Simulation summary

r2SCAN+rVV10 predicts that Tl5I2Cl3 [C2/m] has a calculated bandgap of 2.35 eV.
HSE06 gives Gd₂GeO₅ [P2₁/c] a calculated bandgap of 5.63 eV.
As measured, Sr2GeSe4 (Ama2) has a band gap of 2.0 eV (optical). an optimally tuned hybrid with spin-orbit coupling gives gamma-Sr₂GeSe₄ a calculated bandgap of 3.30 eV.
In the lab, Bi2S3 (Pnma) shows a band gap of 1.25 eV (orthorhombic). HSE06 with spin-orbit coupling gives bismuthinite (bismuth sulfide) [Pnma] a calculated bandgap of 1.46 eV.
HSE06 predicts that Ag₂HgSiSe₂S₂ [C2] has a calculated bandgap of 1.27 eV.
an optimally tuned hybrid with spin-orbit coupling gives AgVOF₄ [P2₁/c] a calculated bandgap of 5.30 eV.
r2SCAN predicts that LuZrCo₄B₄ [P4/mmm] has a calculated bandgap of 0.00 eV.
r2SCANh predicts that PbIn₃₁N₃₂ [Pm3̄m] has a calculated bandgap of 0.00 eV.
HSE06 gives C8O4Se2 [Pnnm] a calculated bandgap of 2.04 eV.
HSE06 gives MgBe₂S₃ [Cc] a calculated bandgap of 4.09 eV.
r2SCAN+rVV10 gives Hg₇Tl₂ [P3̄1m] a calculated bandgap of 0.00 eV.
Experimentally, Ba2Cu2Cd2S5 (C2/m) has a band gap of 2.21 eV (UV-vis diffuse reflectance). DD-r2SCANH with spin-orbit coupling gives Ba₂Cu₂Cd₂S₅ [C2/m] a calculated bandgap of 2.54 eV.
HSE06 predicts that (NO₂)₈PaSb₇F₄₈ [Immm] has a calculated bandgap of 5.35 eV.
HSE06 with spin-orbit coupling predicts that Ag₂CdSiTe₄ [I4̄] has a calculated bandgap of 1.22 eV.
HSE06 gives Sr₂Zn₃As₂O₂ [I4/mmm] a calculated bandgap of 1.49 eV.
HSE06 gives Y₂MgTe [Cmcm] a calculated bandgap of 0.00 eV.
As measured, Bi2O2(TeO3) (Aem2) has a band gap of 3.21 eV. HSE06 gives Bi₂O₂(TeO₃) [Aem2] a calculated bandgap of 3.36 eV.
evGW0 predicts that Tl₂SeS [Fmmm] has a calculated bandgap of 1.05 eV.
DD-r2SCANH with spin-orbit coupling predicts that dibarium trisilicate [P2₁] has a calculated bandgap of 8.37 eV.
evGW0 gives CsHf₂Sb₃O₁₂ [R3̄c] a calculated bandgap of 6.20 eV.
HSE06 predicts that Cs₂MgBr₄ [I4/mmm] has a calculated bandgap of 4.91 eV.
r2SCAN gives Rb2Sb4S7 [P21/c] a calculated bandgap of 1.48 eV.
In the lab, CrO3 (Ama2) shows an optical gap of 2.0 eV. r2SCAN gives chromium trioxide [Ama2] a calculated bandgap of 2.40 eV.
HSE06 gives Be₁₅VS₁₆ [R3m] a calculated bandgap of 1.88 eV.
r2SCANh predicts that Cu7In8SnS16 [I-4] has a calculated bandgap of 0.00 eV.
HSE06 predicts that Mg6SeS5 [C2/m] has a calculated bandgap of 3.56 eV.
HSE06 predicts that Na₂PdBr₆ [P2₁/c] has a calculated bandgap of 1.85 eV.
r2SCAN0 predicts that SnGeF₆ [I4/mcm] (non-spin-polarized) has a calculated bandgap of 6.08 eV.
Experimentally, Rb2Te (phase not stated) has a band gap of 3.3 eV. HSE06 gives anti-PbCl2-type rubidium telluride a calculated bandgap of 2.51 eV.
Experiment gives InP (F-43m) a band gap of 1.41 eV. HSE06 predicts that indium phosphide has a calculated bandgap of 1.36 eV.
r2SCAN predicts that Nb₃Co [Pm3̄n] has a calculated bandgap of 0.00 eV.
DD-r2SCANH with spin-orbit coupling gives YIn(BO₃)₂ [R3̄] a calculated bandgap of 7.49 eV.